ZnSiSb₂ (R3m, no. 160) / GGA-PBE / average volume per atom 28.6 Å3/atom
ZnSiO₃ (C2/m, no. 12), (010) plane strained biaxially by -2.4% / CHGNet 0.3.0 (machine-learned potential) / average volume per atom 9.5 Å3/atom [expt.: unstrained ZnSiO3 (C2/c): volume = 11.05 Å³/atom (diffraction)]
Al2CS (R-3m) / GGA-PBEsol / average volume per atom 12.0 Å3/atom
HfZrSrBaO₆ (Pmmm, no. 47) / DFT-LDA / average volume per atom 13.9 Å3/atom
Hg3S2Se (R3) / PET-MAD-S 1.6+D3(BJ) (machine-learned potential) / average volume per atom 26.9 Å3/atom
SbBPAs (R3m) / PET-OMAD-S (machine-learned potential) / average volume per atom 20.7 Å3/atom
Al₂Na₂SiAs (P4mm, no. 99) / GGA-PBE / average volume per atom 21.8 Å3/atom
InCuSc2O4 (P-6m2) / DFT-LDA / average volume per atom 12.9 Å3/atom
Nb₂ZrN₃ (P3̄m1, no. 164), 4 GPa / GGA-PBEsol / average volume per atom 10.7 Å3/atom
antifluorite K₂Te / r²SCAN / average volume per atom 45.5 Å3/atom [expt.: volume = 45.15 Å³/atom (diffraction)]
Ge₂Si (I4̄m2, no. 119), (110) plane strained biaxially by -2% / GFN1-xTB (tight binding) / average volume per atom 23.0 Å3/atom
ZnCuO₂ (R3m, no. 160) / MACE-MPA-0 (machine-learned potential) / average volume per atom 12.1 Å3/atom
Cu3Ti-type SnCu₃, (001) plane strained biaxially by -2.4% / SevenNet-l3i5 (machine-learned potential) / average volume per atom 14.3 Å3/atom [expt.: unstrained SnCu3 (Pmmn): volume = 14.05 Å³/atom (diffraction)]
GaInP₂ (P3m1, no. 156), uniaxial [0001] strain of +1.6% / GFN1-xTB (tight binding) / average volume per atom 24.3 Å3/atom
Sn₃Ge₃Si₂ (P3m1, no. 156) / GGA-PBE / average volume per atom 27.4 Å3/atom
MgNbO3 (Pm-3m) / GGA-PBE / average volume per atom 12.7 Å3/atom
Mg2ZnO3 (P-3m1) / r²SCAN / average volume per atom 9.4 Å3/atom
Al₂Ga₂PSb₃ (P4̄m2, no. 115) / MACE-MPA-0 (machine-learned potential) / average volume per atom 27.4 Å3/atom
Ag₂Cd₃ (P4/mmm, no. 123) / PET-OMat-S (machine-learned potential) / average volume per atom 20.0 Å3/atom
HgCdAsBr (R3m, no. 160), uniaxial [0001] strain of -2.4% / r²SCAN / average volume per atom 31.3 Å3/atom
R-Nb2O5 (C2/m), -1% biaxial strain in the (001) plane / DFT-LDA / average volume per atom 13.4 Å3/atom [expt.: unstrained Nb2O5 (C2/m): volume = 14.64 Å³/atom (diffraction)]
Sn₃HfSe₈ (I4̄2m, no. 121), (001) plane strained biaxially by -0.75% / PET-OMAD-S (machine-learned potential) / average volume per atom 24.7 Å3/atom
27R-SiC (R3m) / PET-MAD-S 1.6 (machine-learned potential) / average volume per atom 10.4 Å3/atom [expt.: volume = 10.34 Å³/atom (27-layer polytype, diffraction)]
Sn3C2Ge (Pm) / GGA-PBE / average volume per atom 20.4 Å3/atom
antifluorite SnMg₂, 2 GPa / GGA-PBEsol / average volume per atom 24.5 Å3/atom [expt.: SnMg2 (Fm-3m) at ambient pressure: volume = 25.73 Å³/atom (diffraction)]
alpha-Ga₂O₃ (R3̄c, no. 167), 3 GPa / PBE+D3(BJ) / average volume per atom 9.9 Å3/atom [expt.: Ga2O3 (C2/m) at ambient pressure: volume = 10.44 Å³/atom (273 K, diffraction)]
BiFeTe3 (Pm-3m) / PET-OMat-S (machine-learned potential) / average volume per atom 26.8 Å3/atom
ZnPtLa₂ (P4/mmm, no. 123) / BLYP / average volume per atom 26.9 Å3/atom
AlGaTi (I4₁md, no. 109) / PET-OMAD-S (machine-learned potential) / average volume per atom 15.3 Å3/atom
Ni3CdGe4O8 (Pm) / GGA-PBE (remark: not the ground state) / average volume per atom 14.3 Å3/atom
Li6Hf2Se7 (C2/c) / GGA-PBE / average volume per atom 21.6 Å3/atom
rutile TiO2 (P42/mnm) / SCAN / average volume per atom 10.4 Å3/atom [expt.: volume = 10.40 Å³/atom (diffraction)]